Computed values

crystal, symmetry, case, observed, theory, remark, result
SnSi5C6, "P3m1, #156", uniaxial strain ε = -1.5% along [0001], -, PBE, -, calculated E_g^dir 2.343 eV
wurtzite SiGe, P63mc, -, -, GFN1-xTB (tight binding), -, E − E(R3m) 25.45 meV atom⁻¹
SnVS2Se2, -, sheet, -, PBEsol, -, E_vac − E_F 5.55 eV
rh-indium sesquioxide, -, -, In2O3 (Ia-3): electronic permittivity 3.95, PBE, doubtful, average ε_∞ 5.255
zinc-blende HfC, F-43m, -, -, MS2, -, calculated E_g^dir 0.374 eV
hafnium titanium nitride (Hf2TiN2), "R3m, #160", -, -, SevenNet-0 (machine-learned potential), -, min. optical phonon freq. at Γ (imag. as negative) 68.88 cm^-1
tungsten molybdenum silicide (W2MoSi6), "C222, #21", -, -, HSE06, -, calculated E_gap 0.36 eV
Ti4MoN5, P-6m2, -, -, PET-OMat-S (machine-learned potential), -, min. optical phonon freq. at Γ (imag. as negative) 111.3 cm^-1
Ge4SSe3, "Pm, #6", -3% (001) biaxial strain, -, rev-vdW-DF2, -, unit cell dimension a 4.242 Å; b-axis length 3.726 Å; lattice parameter c 11.03 Å; density 5.328 g/cm³; nearest-neighbor distance averaged over all atoms 2.526 Å; min. Ge–1NN distance 2.444 Å
intermetallic Mn2AuAl, "P4/mmm, #123", -, -, LDA, -, net magnetization 0.00 μB/atom
indium aluminum gallium oxide (In2AlGaO6), "R3, #146", -, -, PBE+D3, -, directionally averaged hole effective mass (harmonic mean) 1.736 m₀
V5B2Si T2 phase, -, +0.8% (100) biaxial strain, -, LDA, -, average DOS within approximately ±0.4 eV of the Fermi level 0.497 states/eV per atom
Ga2TeSe, P3m1, -0.8% biaxial strain in the (0001) plane, "GaTe0.5Se0.5 (alloy, monoclinic, C2/m): band gap 1.8 eV (nanostructure, photoluminescence)", PBE+D3(BJ), -, calculated E_g^dir 0.480 eV
cubic potassium tantalum oxide, -, -, "smallest direct gap 4.15 eV (295 K, spectroscopic ellipsometry)", GW (G₀W₀@PBE), -, calculated E_g^dir 3.864 eV
8H-SiC, P63mc, -, "a = 3.079, c = 20.147 Å (8H, 300 K); SiC (hexagonal, P63mc): density 3.2 g/cm³ (300 K)", PBE, -, unit cell dimension a 3.100 Å; lattice parameter c 20.27 Å; density 3.156 g/cm³; nearest-neighbor distance averaged over all atoms 1.898 Å; min. C–1NN distance 1.898 Å; distance from carbon to the furthest atom in its first coordination sphere 1.906 Å
lead bismuth tin oxide (PbBi2SnO6), "R32, #155", -, -, PBEsol, -, enthalpy of formation -1.14 eV atom⁻¹
SnSi3O8, "P3m1, #156", -, -, r²SCAN+rVV10, -, calculated E_g^dir 3.854 eV
FeCoSeTe, -, freestanding sheet, -, rSCAN, doubtful, enthalpy of formation 0.00 eV atom⁻¹
WMo3S6Se2, "Pm, #6", uniaxial strain ε = -1% along [010], -, r²SCAN+D3(BJ), doubtful, CBM effective mass 0.67 m₀
tetragonal YNbO4, I41/a, at 5 GPa, YNbO4 (C2/c) at ambient pressure: volume 12.36 Å³/atom (diffraction), r2SCAN, -, volume 12.0 Å³/atom
PbNdZnTaO6, F-43m, -, -, PBE, -, density 8.779 g/cm³; nearest-neighbor distance averaged over all atoms 2.162 Å; unit cell dimension a 8.067 Å; average of the 12 shortest interatomic distances from the Pb site 2.852 Å
beta-Zr2N2S, -, +0.75% shear deformation between [1-100] and [11-20], -, LDA, without LO-TO splitting, top zone-centre optical mode 642 cm^-1
intermetallic Mn9FeGa16, "R3m, #160", -, -, PBE, -, net magnetization 0.06 μB/atom
gallium aluminum arsenide (GaAl2As3), "I-4m2, #119", -, -, PET-MAD-S 1.6 (machine-learned potential), -, volume 22.9 Å³/atom
iridium dioxide, -, "freestanding sheet, biaxial strain ε_∥ = +0.5%", -, r2SCAN, -, min. optical phonon freq. at Γ (imag. as negative) 421.1 cm^-1
MgZn2O3, Imm2, -1% uniaxial strain along [010], -, PET-MAD-S 1.6 (machine-learned potential), -, volume 11.8 Å³/atom
Na2Sb2TeSe3, "Pm, #6", -1% (001) biaxial strain, -, PBEsol, -, calculated E_g^dir 1.009 eV
cesium mercury antimonide (CsHgSb), "P6_3/mmc, #194", -, -, PET-MAD-S 1.6+D3(BJ) (machine-learned potential), -, polycrystalline shear modulus in the Voigt-Reuss-Hill approximation 15.19 GPa; Hill-averaged Young's modulus 37.30 GPa; elastic tensor component C11 60.55 GPa; elastic tensor component C12 22.44 GPa; elastic tensor component C13 7.08 GPa; elastic tensor component C33 29.90 GPa
indium gallium aluminum oxide (InGa2AlO6), "R3, #146", uniaxial strain ε = -1.5% along [1-100], -, PBE+D3(BJ), -, CBM effective mass 0.26 m₀
MnRh3B2C2, "P-6m2, #187", uniaxial strain ε = +1.2% along [0001], -, PW91, -, calculated E_gap 0.00 eV
RbTe2Se6, "R-3m, #166", external pressure of 2 GPa, -, r2SCAN, -, (V − V_0)/V_0 -6.995 %
calcium bismuth tantalum oxide (Ca2BiTaO6), "P2_1/c, #14", -, -, LAK, doubtful: it includes the strain energy of another functional's geometry, enthalpy of formation -2.72 eV atom⁻¹